* Ta3W3Au2 in R32, 1/1 superlattice: HISS calculated band gap 0.0 eV
* V6PdPt in Pm-3, 1/1 superlattice: HSE12 volume 13 Å³ per atom
* WRh2Co in Ama2: HISS calculated band gap 0.0 eV
* Heusler TiCo2Sn: WC density of states within about 0.4 eV of the Fermi level 0.587 states/eV per atom, spin polarisation near the Fermi level -3.70 %, largest spin moment on one atom 0.940 μB [measured: ordered moment = 1.03 μB (for Co, Moment per Co)]
* ZrTiNb4Cd2 in P-4m2, 1/1 superlattice: DFT (r2SCAN) volume 19 Å³ per atom
* UAs2O6 in C2/m: HSE06+D3(BJ) calculated band gap 3.2 eV
* BaAgSb in P63/mmc: SOGGA shear modulus (Hill average) 29.77 GPa, Young's modulus (Hill average) 73.66 GPa, elastic constant C11 109.3 GPa, elastic constant C12 37.91 GPa, elastic constant C13 26.45 GPa, elastic constant C33 52.41 GPa
* Ti2Al3Pt3 in R-3m, 2/2 superlattice: PET-OMat-S (machine-learned potential) formation energy -0.7 eV per atom
* Tl2Ag2SeS in P2_1/m, 2/2 superlattice: M06-2X calculated band gap 3.5 eV
* Ta2VMn in P4/mmm: DFT (r2SCAN) density of states within about 0.4 eV of the Fermi level 0.850 states/eV per atom
* NaCl-type gallium telluride: DFT (PBEsol) density of states within about 0.4 eV of the Fermi level 0.399 states/eV per atom
* AgPSe in Pnma: DFT (r2SCAN) (remark: doubtful: the average over energy may be far from the value at the Fermi level itself, and can even change the other way) density of states within about 0.4 eV of the Fermi level 0.117 states/eV per atom
* post-perovskite calcium iridate: HSEsol calculated band gap 0.0 eV [measured: band gap = 0.34 eV (post-perovskite, resistivity)]
* Zn2HfSnO6 in R3, 2/2 superlattice: MS-B86bl calculated band gap 2.7 eV
* tetragonal barium titanate: DD-PBE0 onset of strong absorption (10 per μm) 4.183 eV, reflectance at 589 nm 15.62 %, refractive index at 589 nm 2.307, extinction coefficient at 589 nm 0.000, refractive index at 193 nm 1.636, extinction coefficient at 193 nm 1.155 [measured: refractive index = 2.365 (at 546 nm)]
* Mn2Ga2Se5, free-standing 2D crystal, two stacked monolayers, same orientation, selenium above deeper-lying selenium: DFT (LDA) net magnetic moment 1.0 μB per atom
* Ni2SnTe2, free-standing 2D crystal: PBEsol+DMFT largest lasting moment of a d shell in the paramagnet 0.056 μB, largest instantaneous moment of a d shell 0.977 μB, mass enhancement of the quasiparticles 1.177
* SrCaAu2Zn2 in Pmc21, 1 + 1 superlattice: hybrid DFT (HSE06) density of states within about 0.4 eV of the Fermi level 0.467 states/eV per atom
* BaGa3Ge in I4mm: DFT (PBEsol) formation energy -0.4 eV per atom
* SnAt2, sheet, two layers, turned 180°, At over At: rVV10 electron affinity 4.1 eV
* Ag2SnAsSe2S2 in P1, 1 + 1 superlattice: DFT (r2SCAN) density 5.898 g/cm³, mean distance to the nearest neighbour 2.505 Å, lattice constant a 4.090 Å, lattice constant b 6.699 Å, lattice constant c 6.833 Å, mean distance from Se to its 6 nearest neighbours 2.898 Å
* Cu4Ge2TeSSe4 in Cm, 1/1 superlattice: N12 (remark: doubtful: the gap is so narrow that the bands may be inverted) hole mass (harmonic mean over directions) 0.574 m_e
* Mg2Cd2SSe3 in Cm: DFT (PBEsol) volume 26 Å³ per atom
* HgCu2SbS4 in I-42m: MN12-L (remark: doubtful: the average over energy may be far from the value at the Fermi level itself, and can even change the other way) density of states within about 0.4 eV of the Fermi level 0.304 states/eV per atom